DFT results

Within BEEF-vdW, orthorhombic Al2InBSb4 (Amm2, orthorhombic) is found to have an average volume per atom of 29.0 Å³ per atom.

tetragonal InAgAuCu (P4_2/mmc, tetragonal) was studied in r2SCAN+SOC, where its formation energy per atom equals -0.06 eV atom⁻¹.

Within GGA-PBEsol, hexagonal PtBaTe (P6_3/mmc, hexagonal) is found to have a formation energy per atom of -1.10 eV atom⁻¹.

tetragonal SnAuCu (I4mm, tetragonal) was studied in GGA-PBEsol, where its ρλ along the c-axis equals 14.33 10⁻¹⁶ Ω m² and its Poisson's ratio (Voigt–Reuss–Hill average) equals 0.392.

perovskite InBiO3 (Pna2_1, orthorhombic) (+1% biaxial strain in the (010) plane) was studied in r2SCAN0, where its computed band gap E_g equals 5.27 eV.

tetragonal In2Ru4Lu3Y3 (I4/mmm, tetragonal) was studied in HISS, where its density of states within about 0.4 eV of the Fermi energy equals 0.365 states/eV per atom and its mixing enthalpy with respect to P4/mmm Y3Ru2In and P4/mmm Lu3Ru2In equals 3.814 meV atom⁻¹.

Within PET-OMat-S (machine-learned potential), La3MgN (P4/mmm) is found to have a c44 of 30.63 GPa, a Poisson's ratio (Voigt–Reuss–Hill average) of 0.224, a longitudinal sound speed in the polycrystalline material of 3.286 km/s, a shear sound speed (polycrystalline) of 1.959 km/s and a Debye temperature from elastic constants of 215.2 K.

Within HSE06, tetragonal AgBSe2 (I-42d, tetragonal) is found to have a computed band gap E_g of 2.65 eV.

rhombohedral IrNaS2 (R-3m, rhombohedral) was studied in r²SCAN, where its average volume per atom equals 17.8 Å³ per atom.

Within GAM, Ca4N2ClI (R-3m) (remark: doubtful) is found to have a conduction-band effective mass of 0.68 m0.

Within TPSS, tetragonal AuNaK2O (P4/mmm, tetragonal) is found to have a computed minimum direct energy gap of 0.978 eV.

Within r²SCAN, trigonal Zn5CdS4Se2 (P3m1, trigonal) (+4.5% shear strain between [0001] and [11-20]) is found to have a static k value of 9.1.

Within r²SCAN, triclinic ZnK3F6 (P-1, triclinic) (+3% biaxial strain in the (001) plane) (remark: doubtful: a missing or small moment may come from starting with too little spin, or none) is found to have a density of states within about 0.2 eV of the Fermi energy of 1.004 states/eV per atom.

T′-CuLa2O4 (I4/mmm, tetragonal) (-2% biaxial strain in the (001) plane) was studied in PBEsol+DMFT, where its largest screened d-shell local moment in the paramagnetic phase equals 0.166 μB, its maximum equal-time d-shell moment equals 0.750 μB and its quasiparticle mass enhancement 1/Z equals 1.564.

tetragonal NiRhMg4 (I422, tetragonal) was studied in r²SCAN, where its c33 equals 123.7 GPa, its c44 equals 32.73 GPa, its Poisson's ratio (Voigt–Reuss–Hill average) equals 0.295, its longitudinal sound speed in the polycrystalline material equals 5.246 km/s, its shear sound speed (polycrystalline) equals 2.826 km/s and its Debye temperature from elastic constants equals 361.2 K.

Within r2SCAN+D3(BJ)+SOC, rhombohedral Ga2Al3PBi4 (R3m, rhombohedral) is found to have an average volume per atom of 29.1 Å³ per atom.

Pd4Ni (Immm) was studied in r²SCAN, where its magnetic moment equals 0.48 μ_B/atom.

MgMnNi4Au2N2 (I4/mmm) (-1% biaxial strain in the (100) plane) was studied in HSE03 (remark: not the ground state; doubtful), where its E_strain equals 2.156 meV atom⁻¹ and its mean in-plane stress σ_∥ (positive = tensile) equals -2.892 GPa.

cubic W4ZrSc (F-43m, cubic) was studied in PET-OMAD-S (machine-learned potential), where its average volume per atom equals 18.1 Å³ per atom.

tetragonal MgP2 (I4_122, tetragonal) was studied in LDA, where its c13 equals 38.07 GPa, its c33 equals 107.4 GPa, its c44 equals 30.50 GPa and its Poisson's ratio (Voigt–Reuss–Hill average) equals 0.310.

Within GGA-PBEsol, orthorhombic CuYC2 (Amm2, orthorhombic) is found to have a resistivity ρ at 300 K of 34.5 μΩ·cm.

Within MACE-MPA-0 (machine-learned potential), tetragonal ScAg2BSe4 (I-4, tetragonal) is found to have an average volume per atom of 24.0 Å³ per atom.

Within LDA (VWN), tetragonal ordered Ta0.5Nb2.5Fe (I4/mmm, tetragonal) is found to have a magnetic moment of 0.12 μ_B/atom.

Within GGA-PBEsol, tetragonal AlBiPAs (P-4m2, tetragonal) is found to have a density of states within about 0.2 eV of the Fermi energy of 0.222 states/eV per atom.

Within MS0, monoclinic AlHg2AgSe3S (Cm, monoclinic) (remark: doubtful: it includes the strain energy of another functional's geometry) is found to have a formation energy per atom of -0.45 eV atom⁻¹.

trigonal SnGaSe3 (P-31m, trigonal) (+1.5% biaxial strain in the (0001) plane) was studied in r2SCAN+D3(BJ), where its lattice parameter along the a axis equals 6.701 Å, its length of lattice vector c equals 6.793 Å, its ρ equals 5.347 g cm⁻³, its average nearest-neighbor distance ⟨d_NN⟩ equals 2.588 Å, its distance from selenium to the closest atom in its first coordination shell equals 2.568 Å and its longest Se–neighbour distance in the first coordination sphere equals 2.667 Å.

Experimentally, CdS (F-43m) has a volume of 24.81 Å³/atom (diffraction). Within HSE06, CdS (R3m) is found to have an average volume per atom of 25.5 Å³ per atom.

Ta3W2Co (P4/mmm) (on the lattice of Ta3W2Mo) was studied in r²SCAN, where its density of states within about 0.2 eV of the Fermi energy equals 0.771 states/eV per atom.

CsCd2GaSe4 (I-42m) was studied in r2SCAN+D3(BJ)-ATM, where its formation energy per atom equals -0.83 eV atom⁻¹.

tetragonal NiYP2 (I-4m2, tetragonal) was studied in SevenNet-0 (machine-learned potential), where its average volume per atom equals 16.9 Å³ per atom.

orthorhombic AgSr2 (Pnnm, orthorhombic) was studied in HISS, where its Debye temperature from elastic constants equals 135.2 K.

WVTe4 (R3m) was studied in PBEsol+DMFT, where its largest screened d-shell local moment in the paramagnetic phase equals 0.783 μB, its maximum equal-time d-shell moment equals 2.010 μB and its quasiparticle mass enhancement 1/Z equals 1.715.